Calculated properties

DFT (r2SCAN) run on Mn3 Mo1 S6 (P-1, #2) finished: shear modulus = 35 GPa, Young's modulus = 89 GPa
DFT (r2SCAN) run on cubic magnesium peroxide (100) surface finished: ionization potential = 5.9 eV
DFT (r2SCAN) run on Mg1 Sb4 Te7 (P-3m1, #164) finished: net magnetic moment = 0.0 μB per atom
DFT (r2SCAN) run on L12 HfAl3 (Pm-3m) finished: formation energy = -0.4 eV per atom [measured: HfAl3 (I4/mmm): formation enthalpy -148 kJ/mol (give or take 0.021, at 300 K, by direct drop calorimetry)]
DFT (r2SCAN) run on CaSiO3 (Imma), (011) surface finished: surface energy = 1.3 J/m²
the study of doping limits (r2SCAN, against HSE06's band edges) run on Ga3AlO6 (Cm) finished: p-type doping limit above the valence-band top = 0.84 eV, n-type doping limit below the conduction-band bottom = -0.31 eV
r2SCAN+rVV10 run on Hf1 Mo1 Si1 (Pnma, #62) finished: density = 10.25 g/cm³, energy above competing phases = -62 meV/atom, cohesive energy = 6.59 eV/atom, states at Fermi level = 0.39 per eV per atom
DFT (r2SCAN) run on Au2 Ca1 Pd3 (P6/mmm, #191) finished: net magnetic moment = 0.0 μB per atom
DFT-PBEsol run on Cu2 Li1 Sn1 (10-10) surface (P6₃/mmc, #194) finished: work function = 3.3 eV
r2SCAN+rVV10 run on K3Hg8In3 (Immm), (100) surface finished: work function = 3.4 eV
DFT (r2SCAN) run on CsCl-type TiRu finished: density = 8.58 g/cm³, energy above competing phases = -266 meV/atom, cohesive energy = 6.33 eV/atom, states at Fermi level = 0.23 per eV per atom
DFT (r2SCAN) run on PdCd (P4/mmm), (211) surface finished: work function = 4.2 eV
r2SCAN, against HSE06's band edges run on Cu10 Hg3 S20 Sn5 Zn2 (C2, #5), interstitial O finished: defect's acceptor level, above the valence-band top = 0.61 eV, defect's deepest level, from the nearer band edge = 0.25 eV
DFT (r2SCAN) run on Mn1 Ni1 Rh1 Sn1 (F-43m, #216) finished: calculated band gap = 0.0 eV
DFT (r2SCAN) run on C16 Pt1 W15 (Fmm2, #42), isolated Pt impurity finished: heat of solution of the dopant = 3.06 eV, heat of solution of the dopant at saturation = 3.40 eV, change of volume by one atom of the dopant = 0.8 Å³, binding energy of the dopant with a vacancy = 1.25 eV
r2SCAN+rVV10 run on CeMgPd (P-62m) finished: density = 6.54 g/cm³, energy above competing phases = -15 meV/atom, cohesive energy = 4.09 eV/atom, states at Fermi level = 0.97 per eV per atom
DFT (r2SCAN) run on Ag1 Ir4 Sc5 (P4/mmm, #123) finished: density = 10.62 g/cm³, energy above competing phases = -3 meV/atom, cohesive energy = 6.11 eV/atom, states at Fermi level = 0.27 per eV per atom
DFT (r2SCAN) run on Ga1 Pt5 Zr1 (P4/mmm, #123) finished: calculated band gap = 0.0 eV
r2SCAN+U ΔSCF, scaled to measurement run on Li1 O4 Si1 Y1 (P2₁/c, #14) finished: energy of Ce³⁺'s lowest 4f-5d absorption = 3.80 eV, energy of Ce³⁺'s 5d-4f emission = 3.26 eV
DFT (r2SCAN) run on Mo7Cr (R-3m) finished: largest atomic moment = 1.88 μB, magnetisation = 0.00 T, size of the spin polarisation at Fermi level = 0.00 %, lead of parallel spins over the best other order = -92 meV per magnetic atom
DFT (r2SCAN) run on P2 Rh5 Sc2 (P4/mmm, #123) finished: bulk modulus = 189 GPa
r2SCANh run on Ag16 B8 Ga7 S32 Y1 (I-4, #82) finished: volume = 19 Å³ per atom
an estimate of Ce³⁺'s light (r2SCAN+U ΔSCF and a learned potential's force constants) run on Ca1 Mg1 S2 (R-3m, #166) finished: estimated Stokes shift of Ce³⁺ = 0.16 eV, estimated width of each of Ce³⁺'s two emission bands at 300 K = 157 meV
r2SCAN+rVV10 run on Li1 Sn1 Te2 (C2/c, #15) finished: volume = 27 Å³ per atom